| formula | symmetry | system | functional | remark | result | experiment |
|---|---|---|---|---|---|---|
| Nb2CoCuSn2 | P3m1 | - | DFT (PBEsol) | - | lattice parameter along the a axis 4.347 angstrom; cell length c 6.026 angstrom; density ρ 9.192 g/cm3; nearest-neighbor distance averaged over all atoms 2.608 angstrom; smallest first-neighbour distance of copper 2.530 angstrom; longest Cu bond length in the first coordination shell 2.788 angstrom | - |
| C54 TiSi2 | No. 70 | (001)-plane biaxial strain: +2% | MACE-MPA-0 (machine-learned potential) | - | strain energy 9.244 meV per atom; mean in-plane stress σ_∥ (positive = tensile) 5.268 GPa | - |
| orthorhombic Hf3O8 | No. 65 | - | DFT (r2SCAN) | doubtful | mean density of states in a window of roughly ±0.4 eV centred on E_F 1.110 states/eV per atom | - |
| tetragonal Ti2PbBaO6 | No. 123 | lattice fixed to that of SrPbTi2O6 | DFT (PBEsol) | - | nearest-neighbor distance averaged over all atoms 2.117 angstrom; average nearest-neighbor distance at the 12-coordinate Ba site 2.771 angstrom | - |
| monoclinic Al2AsN | No. 8 | (010)-plane biaxial strain: +0.5% | DFT (PBEsol) | - | mean density of states in a window of roughly ±0.2 eV centred on E_F 0.044 states/eV per atom; strain energy 0.400 meV per atom; mean in-plane stress σ_∥ (positive = tensile) 0.785 GPa | - |
| tetragonal Ru2BiNaO6 | No. 99 | - | MACE-MPA-0 (machine-learned potential) | - | lowest ω_opt(Γ) (< 0 if imaginary) -45.50 cm^-1 | - |
| rocksalt CsI | - | (001)-plane biaxial strain: +3% | PBE+D3(BJ) | - | average volume per atom 60.7 A^3/atom | unstrained CsI (Pm-3m): volume = 47.62 Å³/atom (diffraction) |
| trigonal Cr2Hf4BN | No. 164 | - | MACE-MPA-0 (machine-learned potential) | - | elastic stiffness coefficient c44 35.74 GPa; VRH Poisson's ratio 0.313; longitudinal wave velocity of the polycrystalline aggregate 3.727 km/s; polycrystalline shear wave velocity 1.944 km/s; elastic Debye temperature θ_D 257.9 K | - |
| tetragonal ZrSiO4 | No. 113 | - | MACE-MPA-0 (machine-learned potential) | - | average volume per atom 10.5 A^3/atom | ZrSiO4 (I41/amd): volume = 10.86 Å³/atom (diffraction) |
| trigonal ordered CdS0.5Se0.5 | No. 156 | (0001)-plane biaxial strain: -3.6% | PBE+D3(BJ) | - | strain energy 20.67 meV per atom; mean in-plane stress σ_∥ (positive = tensile) -3.112 GPa | - |
| hexagonal ordered Ge0.5Si0.5C | No. 186 | - | HSE03 | - | calculated band gap E_g 2.51 eV | - |
| rhombohedral AlTlNP | No. 160 | pressurized to 3 GPa | DFT (PBEsol) | doubtful | average v_F 7.894 10⁵ m/s | - |
| orthorhombic Si4C3Ge | No. 38 | uniaxial strain ε = +1.6% along [010] | DFT (PBEsol) | - | mean density of states in a window of roughly ±0.2 eV centred on E_F 0.109 states/eV per atom; strain energy 1.852 meV per atom; σ (uniaxial, tension positive) 3.300 GPa | - |
| Cs2HfCl6 | Fm-3m | - | DFT (PBEsol) | - | lowest ω_opt(Γ) (< 0 if imaginary) 51.44 cm^-1 | - |
| CuPt-ordered GaAlAs2 | R3m | -4.5% uniaxial strain along [0001] | HSE06@PBE | - | calculated E_g^dir 1.068 eV | - |
| tetragonal Ni2LuB2C | No. 139 | - | PET-OMat-S (machine-learned potential) | - | average volume per atom 10.5 A^3/atom | - |